MS2 gives IrSi3 (iridium trisilicide) (space group P63mc) a heat of formation of 0.3 eV per atom. LAK predicts that YbB6 (space group Pm-3m) has a heat of formation of -0.5 eV per atom. BLYP predicts that Hg2SO4 (mercurous sulphate) (space group P2/c) has a heat of formation of -0.8 eV per atom. Experimentally, it has a formation enthalpy of -743.09 kJ/mol (298 K). r²SCAN+D4 gives Lu5In3 (space group P63/mcm) a heat of formation of -0.4 eV per atom. DFT (PBEsol) predicts that rocksalt caesium fluoride has a heat of formation of -2.7 eV per atom. As measured, it has a formation enthalpy of -553.5 kJ/mol (cubic, 298 K). hybrid DFT (HSE06) predicts that NaCl-type rubidium hydride has a heat of formation of -0.2 eV per atom. In experiments on it, the formation enthalpy is -13 kcal/mol (rock-salt). vdW-DF3-opt2 predicts that TmPO4 (thulium orthophosphate) (space group I41/amd) has a heat of formation of -3.2 eV per atom. In experiments on it, the formation enthalpy is -1965 kJ/mol (powder, 298.15 K, oxide-melt solution calorimetry). MS2 gives chalcopyrite silver indium ditelluride a heat of formation of -0.2 eV per atom. In the lab, it shows a formation enthalpy of -115 kJ/mol (at 298 K, by electromotive force measurements). optB88-vdW predicts that SrIn2As2 (space group P63/mmc) has a heat of formation of -0.7 eV per atom. PBE0 gives eulytite (bismuth orthosilicate) a heat of formation of -2.1 eV per atom. revPBE predicts that CsSnI3 (cesium tin triiodide) (space group Pnma) (remark: it relaxed far from the starting structure) has a heat of formation of -1.0 eV per atom. DFT (r2SCAN) gives TeCl4 (space group C2/c) a heat of formation of -0.7 eV per atom. In the lab, TeCl4 (C2/c) shows a formation enthalpy of -324 kJ/mol (298 K).